r²SCAN run on ordered NiGe₀.₁₂₅Si₀.₈₇₅ [P1̄] finished: magnetic moment per atom = 0.00 μB per atom
HSE run on Cu₂SnSe₂S [Cmc2₁] finished: magnetic moment per atom = 0.00 μB per atom
r²SCAN run on manganese germanide (Mn₃Ge₂) [R3̄m] finished: maximum on-site magnetic moment = 3.23 μ_B, μ_0M_s = 0.00 T, magnitude of the spin polarization at the Fermi level = 0.00 %, energy of the lowest non-ferromagnetic order relative to the ferromagnetic state = -96 meV per magnetic atom
r²SCAN+rVV10 run on NaAsF₆ [Fm3̄m] finished: K0 = 29 GPa
r²SCAN run on beta-Ga2Se3 [Cc], element: Se finished: mean screening shift of the Se 3d5/2 core level = 0.67 eV
r²SCAN run on tungsten fluoride (W₅₄F) [P4̄m2], treated as non-magnetic finished: crystal density = 18.98 g/cm^3, cohesive energy (E_coh) = 7.79 eV per atom, N(EF) = 0.41 per eV per atom
r²SCAN run on lutetium titanium oxide (Lu₄Ti₃O₁₂) [P1̄] finished: K0 = 193 GPa
r²SCAN run on Zr3TiO8 [I-42m] finished: self-trapped hole level depth = 1.48 eV, STH binding energy = 0.44 eV
r²SCAN run on ordered InSb₀.₁₂₅As₀.₈₇₅ [F4̄3m] finished: E_f = -0.36 eV per atom
r²SCAN run on intermetallic CaPtCd₂ (130) surface [Cmcm] finished: E_surf = 0.82 J m⁻²
an estimate of Ce³⁺'s light (r²SCAN+U ΔSCF and a learned potential's force constants, scaled to measurement) run on strontium yttrium fluoride (SrYF₅) [C2/c] finished: estimated Ce³⁺ 5d–4f photoluminescence (PL) energy = 3.57 eV
RPBE run on beta-Nb₂N (0001) surface finished: RPBE adsorption energy of CO = -2.32 eV